compound; symmetry; system; functional; cell volume per atom [Å³ per atom]; observed
rutile titanium(IV) oxide; P42/mnm, No. 136; +1.2% biaxial strain in the (001) plane; DFT (PBE); 10.9; unstrained TiO2 (P42/mnm): volume = 10.41 Å³/atom (diffraction)
ZnBi2O6; Pmn21, No. 31; +2.4% uniaxial strain along [010]; DFT (PBE); 14.2; -
SbNbS4; P3m1, No. 156; -; PBE+D3(BJ); 20.7; -
GaCdInO4; R3m, No. 160; -; DFT (PBEsol); 12.8; -
Al2AsSb; Cm, No. 8; Cm order with 50% unlike pairs; DFT (PBEsol); 26.0; -
HfTaC2; P4/mmm; -; r2SCAN meta-GGA; 11.7; -
MgScSe2I; P2/m, No. 10; -; DFT (PBEsol); 27.2; -
K2GaBO4; F-43m; -; DFT-LDA; 13.5; -
Ge2HfN4; Pm; -; PET-OMat-S (machine-learned potential); 14.2; -
SmV4Cu3O12; C2/m; -; PBE+U; 10.3; -
ZrTeO4F2; Pmmm; -; DFT (PBE); 16.5; -
SiO2 (silicon(IV) oxide); I41/amd, No. 141; -; non-SCC DFTB (tight binding); 8.2; SiO2 (P3221): volume = 12.56 Å³/atom (298 K, diffraction)